{"formula": "K3WO5", "sg": "Pnma", "xc": "r²SCAN+U", "atomic volume [A^3/atom]": 19.8}
{"formula": "Ba4Pb2Ga3Ta3O18", "sg": "Imm2", "case": "(100) face", "xc": "DFT (r2SCAN)", "E_vac − E_VBM [eV]": 6.01}
{"formula": "HfCu2Si2", "sg": "I4/mmm", "xc": "DFT (r2SCAN)", "mass per unit volume [g/cc]": 8.57, "ΔE vs. competing phases [meV per atom]": 21, "atomization energy per atom [eV/atom]": 5.09, "D(E_F) [per eV per atom]": 0.21}
{"formula": "KRh8Sb5", "sg": "P4/mmm", "xc": "DFT (r2SCAN)", "calculated E_g [eV]": 0.00}
{"formula": "YAl3I12", "sg": "R3c", "xc": "r²SCAN+rVV10", "B_0 [GPa]": 13}
{"formula": "MgZnHf2N4", "sg": "R3m", "xc": "the study of doping limits (r²SCAN, against HSE06's band edges)", "p-type doping limit above the VBM [eV]": 1.67, "n-type doping limit (E_CBM − E_F) [eV]": 0.85, "higher of the two doping limits, each measured into the gap from its band edge [eV]": 1.67}
{"formula": "TiV12N3", "sg": "P-1", "xc": "DFT (r2SCAN)", "E_form [eV/atom]": -0.57}
{"formula": "Zn2Ti5O12", "sg": "P6_3mc", "xc": "hybrid DFT (HSE06)", "calculated E_g [eV]": 2.80}
{"formula": "Zr4Al2C5", "sg": "P-3m1", "xc": "DFT (r2SCAN)", "B_0 [GPa]": 198}
{"formula": "C11b Zr2Pd", "case": "(110) face", "xc": "DFT (r2SCAN)", "surface formation energy [J/m^2]": 1.84}
{"formula": "K4MgAu7", "sg": "P-3m1", "xc": "DFT (r2SCAN)", "atomic volume [A^3/atom]": 23.1}
{"formula": "CdIn2Zr2S8", "sg": "Imm2", "case": "(110) face", "xc": "DFT (r2SCAN)", "E_vac − E_VBM [eV]": 6.60}
{"formula": "CaFe2O4-type BaLa2O4", "xc": "DFT (r2SCAN)", "depth of the hole polaron level [eV]": 1.20, "E_ST (hole) [eV]": 0.45}
{"formula": "Zn2(NH3)Se2", "sg": "Pmn21", "xc": "r²SCAN+rVV10", "E_form [eV/atom]": -0.61}
{"formula": "NiPt3", "sg": "P-1", "xc": "DFT (r2SCAN)", "G-modulus [GPa]": 84, "modulus of elasticity in tension [GPa]": 225}
{"formula": "nickel monophosphide", "sg": "Cmc2_1", "xc": "DFT (r2SCAN)", "magnetic moment per atom [μB/atom]": 0.00}
{"formula": "CsAlAs2Se5", "sg": "P1", "xc": "DFT (r2SCAN)", "B_0 [GPa]": 14}
{"formula": "Na18Ca2Mg20RhBi19", "sg": "P4", "xc": "r²SCAN+rVV10", "atomic volume [A^3/atom]": 28.1}
{"formula": "stannite Cu2ZnGeSe4", "sg": "I-42m", "observed": "density = 5.52 g/cm³ (stannite, X-ray); Cu2ZnGeSe4 (phase not stated): band gap = 1.63 eV (direct); Cu2ZnGeSe4 (I-4): band gap = 1.38 eV (powder, diffuse reflectance)", "xc": "hybrid DFT (HSE06)", "calculated minimum vertical gap between the valence and conduction bands [eV]": 0.88, "calculated band gap with SOC [eV]": 0.80, "mass per unit volume [g/cc]": 5.45, "ΔE vs. competing phases [meV per atom]": 7}
{"formula": "CaBi2O4", "sg": "I4/mmm", "xc": "r²SCAN+rVV10", "magnetic moment per atom [μB/atom]": 0.00}
{"formula": "Zr2Co5AlB2", "sg": "P4/mbm", "xc": "DFT (r2SCAN)", "lowest antisite pair formation energy [eV]": 1.12}
{"formula": "GdLuO3", "sg": "Pnma", "xc": "hybrid DFT (HSE06)", "calculated minimum vertical gap between the valence and conduction bands [eV]": 6.08}
{"formula": "Rb3Ac2AuS4", "sg": "P2/m", "xc": "DFT (r2SCAN)", "atomic volume [A^3/atom]": 34.6}
{"formula": "Na2Sb2HTe2O12F", "sg": "Imm2", "xc": "HSEsol", "calculated E_g [eV]": 3.15}